First-principles data

Task: estimate the DFT (r2SCAN) result for DyMn$_2$O$_6$ (P$\bar{3}$1m).
Answer: formation energy from the elements -2.4 eV atom⁻¹

Q: What does DFT (r2SCAN) give for La4Pd3Zn (Pmm2)?
A: The shear modulus is 12 GPa and the Young's modulus of elasticity is 34 GPa.

Task: estimate the DFT (r2SCAN) result for Mn$_2$Ir (Cmmm).
Answer: cell volume per atom 14 Å³/atom

Task: estimate the hybrid DFT (HSE06) result for keatite (SiO2) (P43212).
Answer: computed minimum vertical gap between the valence and conduction bands 7.61 eV
In the lab, SiO2 (P42/mnm) shows an optical gap of 8.75 eV (single crystal, 290 K, optical absorption threshold).

Q: What does DFT (r2SCAN) give for Pd$_4$SiAs (Pnma)?
A: The shear modulus is 43 GPa and the Young's modulus of elasticity is 120 GPa.

Q: What does hybrid DFT (HSE06) give for Ba$_8$As$_5$Cl (I$\bar{4}$)?
A: The computed minimum vertical gap between the valence and conduction bands is 1.66 eV.

Q: What does r2SCANh give for Lu$_6$In$_5$SbO$_{18}$ (P1)?
A: The computed minimum vertical gap between the valence and conduction bands is 2.11 eV and the calculated density is 8.40 g/cc.

Task: estimate the DFT (r2SCAN) result for the (131) surface of Mn$_2$CoAl$_2$B$_2$ (Cmmm).
Answer: surface formation energy 2.3 J/m²

Q: What does DFT (r2SCAN) give for PbNiO$_3$ (R3c)?
A: The calculated density is 8.92 g/cc, the energy relative to competing phases is 11 meV atom⁻¹, the E$_{coh}$ is 4.28 eV atom⁻¹ and the DOS at E$_F$ is 0.08 per eV per atom.

Q: What does the study of a defect (r2SCAN+rVV10, against HSE06's band edges) give for a hydrogen interstitial in HgCdTeS (R3m)?
A: The E$_{form}$ (mid-gap Fermi level, growth conditions favoring the defect) is 1.11 eV.

Q: What does DFT (r2SCAN) give for the (011) surface of SrMgAs2O7 (P21/c)?
A: The surface formation energy is 0.8 J/m².

Q: What does DFT (r2SCAN) give for UMgBa2O6 (Fm-3m)?
A: The energy to create one oxygen vacancy on a crystal facet is 3.08 eV.

Task: estimate the DFT (r2SCAN) result for Y$_{16}$CoW$_7$O$_{48}$ (P1).
Answer: bulk modulus B 147 GPa

Task: estimate the DFT (r2SCAN) result for LaNi$_4$Si (Cmmm).
Answer: shear modulus 58 GPa and Young's modulus of elasticity 154 GPa

Task: estimate the derived from HSE06, and from the study of self-trapping (r2SCAN, with the carrier's self-interaction removed), with any spin-orbit correction result for Al3BN4 (Cm).
Answer: computed conduction band minimum relative to the small hole polaron level, with any spin-orbit correction to E$_g$ 4.21 eV

Task: estimate the r2SCAN+rVV10 result for Hg8Cd3VTe12 (P1).
Answer: shear modulus 11 GPa and Young's modulus of elasticity 31 GPa

Q: What does hybrid DFT (HSE06) give for RbSr$_2$BiO$_5$ (Immm)?
A: The computed minimum vertical gap between the valence and conduction bands is 2.87 eV and the computed E$_g$ (with SOC) is 2.82 eV.

Q: What does DFT (r2SCAN) give for Ba$_{24}$W$_6$TcSbO$_{48}$ (Fm$\bar{3}$m)?
A: The calculated density is 6.44 g/cc, the energy relative to competing phases is 95 meV atom⁻¹ and the E$_{coh}$ is 5.76 eV atom⁻¹.

Q: What does DFT (r2SCAN) give for a sulfur interstitial in HfTiN$_2$ (R$\bar{3}$m) (remark: with one N atom pushed out of its site)?
A: The volume change on inserting one S atom is 24.9 Å³.

Task: estimate the DFT (r2SCAN) result for ferroelectric LiTaO3 (R3c).
Answer: computed minimum vertical gap between the valence and conduction bands 4.34 eV
As measured, LiTaO3 (R3c) has a smallest direct gap of 4.9 eV (298 K).

Task: estimate the DFT (r2SCAN) result for the (101) surface of NaAl$_{12}$ (I4/mmm).
Answer: surface formation energy 0.8 J/m²

Task: estimate the DFT (r2SCAN) result for ScRuSi (Pnma).
Answer: shear modulus 59 GPa and Young's modulus of elasticity 158 GPa

Task: estimate the r2SCAN+rVV10 result for Ce$_4$OsIr (C2/c) (remark: the magnetic order is undecided).
Answer: net magnetization 0.6 Bohr magnetons per atom

Q: What does DFT (r2SCAN) give for Ba3P2O6 (R-3m) (no spin)?
A: The calculated density is 4.56 g/cc and the E$_{coh}$ is 5.13 eV atom⁻¹.

Task: estimate the DFT (r2SCAN) result for CaCu$_4$Sn$_2$ (I4/mcm).
Answer: shear modulus 33 GPa and Young's modulus of elasticity 88 GPa

Task: estimate the r2SCAN+rVV10 result for K$_5$ScO$_4$ (Pmmn).
Answer: formation energy from the elements -2.0 eV atom⁻¹

Q: What does the study of doping limits (r2SCAN, against HSE06's band edges) give for SmGeO (R$\bar{3}$m)?
A: The depth of the n-type pinning level below the bottom of the conduction band is 0.32 eV and the p-type Fermi-level pinning energy above the valence-band maximum is -1.06 eV.

Q: What does r2SCAN+rVV10 give for MgCdS2 (P-4m2)?
A: The bulk modulus B is 62 GPa.

Task: estimate the DFT (r2SCAN) result for zinkosite (ZnSO$_4$).
Answer: net magnetization 0.0 Bohr magnetons per atom

Task: estimate the hybrid DFT (HSE06) result for a neutral missing oxygen atom in weberite-type La$_3$TaO$_7$.
Answer: change in total cell magnetization due to one vacancy 0.00 μB

Task: estimate the r2SCAN+rVV10 result for Th$_7$Te$_{12}$ (P$\bar{6}$).
Answer: formation energy from the elements -1.5 eV atom⁻¹

Q: What does a search for hops corrected in HSE06 (with a learned potential, which alone relaxed some or all structures) give for behierite (TaBO$_4$) (ion: H, by: interstitial, directions: 1)?
A: The HSE06-calculated migration energy E$_m$ of H_i along the easiest route is 0.62 eV.